ordered Mg0.375Cd0.625O in Pm, No. 6
functional: HSE06@PBE
computed smallest direct gap: 1.659 eV

B1-MoN in Fm-3m, No. 225
functional: LDA
density of states at the Fermi level: 0.831 states/eV per atom
mean Fermi velocity: 6.225 10⁵ m/s

TaMoN in P3m1
functional: WC
remark: doubtful: it includes the strain energy of another functional's geometry
energy of formation: -0.58 eV/atom

TlGaPAs in Pmm2
functional: PET-OMat-S (machine-learned potential)
bulk modulus: 53 GPa

GeZr2O6 in Immm, No. 71
functional: PBE
remark: without LO-TO splitting
top optical phonon: 640 cm-1

ordered Hf0.25Ti0.75 in Pmmm, No. 47
functional: AM05
energy of formation: 0.08 eV/atom

Rb3SbSe4 in I-42m
functional: PET-OMat-S (machine-learned potential)
bulk modulus: 12 GPa

Ti2TaAg3 in P4/mmm, No. 123
functional: SevenNet-l3i5 (machine-learned potential)
volume: 17.6 Å³/atom

Si9C in Imm2, No. 44, +2.25% shear strain between [001] and [010]
functional: Tersoff (force field)
energy relative to the unstrained cell: 2.276 meV/atom
shear stress: 1.839 GPa

Co3PtGeSi3 in R3
functional: PBE
lattice constant a: 6.463 Å
lattice constant c: 8.094 Å
density: 8.995 g/cm³
mean distance to the nearest neighbour: 2.382 Å

InGaPSb in R3m
functional: PBE
volume: 28.1 Å³/atom

SnSi2O6 in C222, No. 21, on the lattice of GeSi2O6
functional: HSE06
computed smallest direct gap: 5.139 eV

YC2 in P6/mmm, No. 191, on the lattice of YB2
functional: PBE
density of states within about 0.2 eV of the Fermi level: 0.451 states/eV per atom

C in Fd-3m
functional: rVV10
volume: 5.8 Å³/atom
expt.: volume 5.67 Å³/atom (293 K, diffraction)

Li2As3 in C2/m, No. 12
functional: HSE06
computed band gap: 1.16 eV

Al4C2Sn in R3m, No. 160
functional: r2SCAN
remark: doubtful: it includes the strain energy of another functional's geometry
energy of formation: 0.05 eV/atom